Computed values

HSE06 hybrid DFT run on cubic PdAuIn2 in No. 225 (remark: doubtful: it includes the strain energy of another functional's geometry) finished: formation energy = -0.41 eV per atom
HSE06 hybrid DFT run on rhombohedral Ga2Al2AsSb3 in No. 160 finished: formation energy = -0.30 eV per atom
LAK run on cubic Pt3Mg in No. 221 finished: formation energy = -0.61 eV per atom [experiment: formation enthalpy -178 kJ/mol (powder, 298 K, solution calorimetry in tin)]
MS-PBEl run on tetragonal Li2CdTiO4 in No. 82 finished: formation energy = -2.17 eV per atom